Computed values

compound & symmetry & system & theory & remark & result & experiment \\
\hline
orthorhombic CrHf2N3(001) surface & Immm & 4.6 Å film & r2SCAN meta-GGA & - & largest spin moment on one atom 2.549 μB & - \\
orthorhombic Ca3Cu2O5(010) surface & Immm & 7.6 Å film & optPBE-vdW & doubtful: it includes the strain energy of another functional's geometry & surface energy 1.20 J/m2 & - \\
HfPbPt & - & (110)-oriented film, about 11 Å thick & DFT (PBEsol) & - & lattice constant a 4.526 Å; lattice constant b 6.400 Å; mean distance to the nearest neighbour 2.729 Å; height between the outermost atoms 9.885 Å & - \\
BaAlP2O8 & P-3m1 & - & HISS+SOC & - & volume 13.4 Å³/atom & - \\
tetragonal InMg14Sn & P4/mmm & neutral point defect Mg_{i}, 32-atom cell, from the pure elements & r2SCAN meta-GGA & - & formation energy 2.07 eV & - \\
monoclinic Ge3SSeTe(010) surface & Cm & 7.9 Å film & DFT-LDA & - & electron affinity 4.33 eV & - \\
monoclinic S4Se2TiZr2 & Cm & neutral point defect Se_{S} (site 3 of 4), 36-atom cell, from the pure elements & r2SCAN meta-GGA & doubtful: it includes the strain energy of another functional's geometry & formation energy 0.41 eV & - \\
hexagonal Rh5W(10-10) surface & P-62m & 12.2 Å film & MACE-MPA-0 (machine-learned potential) & - & surface energy 2.58 J/m2 & - \\
UN & Fm-3m & - & HSE06 hybrid DFT & doubtful & volume 14.2 Å³/atom & volume 14.62 Å³/atom (diffraction) \\
monoclinic Ga2S3 & Cc & Cd substituting for Ga (site 2 of 2), 1 in 12 & r2SCAN meta-GGA & - & lattice constant a 11.34 Å; lattice constant b 6.510 Å; lattice constant c 7.013 Å; mean distance from the doped site to its 4 nearest neighbours 2.509 Å; change in volume per atom 1.541 % & - \\
monoclinic Cd2Pb2Se5Sn & C2/m & - & r2SCAN meta-GGA & - & lattice constant a 7.301 Å; lattice constant b 4.215 Å; lattice constant c 17.30 Å & - \\
Co5NiGa6 & Cmmm & - & PET-OMat-S (machine-learned potential) & - & shear modulus (Hill average) 43.47 GPa; Young's modulus (Hill average) 119.9 GPa; Poisson's ratio (Hill average) 0.379; longitudinal speed of sound in a polycrystal 5.022 km/s; transverse speed of sound in a polycrystal 2.215 km/s; elastic Debye temperature 324.7 K & - \\
thortveitite-type Sc2Ge2O7 & C2/m & (110) surface, 10.3 Å film & DFT-LDA & - & calculated smallest direct gap 4.081 eV & - \\
tetragonal Fe4Hf5Zn(101) surface & P4/mmm & 12.2 Å film & HSE06 hybrid DFT & doubtful: it includes the strain energy of another functional's geometry & surface energy 2.86 J/m2 & - \\
cubic PdPtZr6 & Pm-3 & neutral point defect Pd_{Zr}, 32-atom cell, from the pure elements & r2SCAN meta-GGA & - & formation energy -0.84 eV & - \\
monoclinic ordered W0.5Mo0.5S1.5Se0.5 & C2/m & freestanding sheet, 2 layers & HSE06+D3(BJ) & - & calculated band gap 1.77 eV & - \\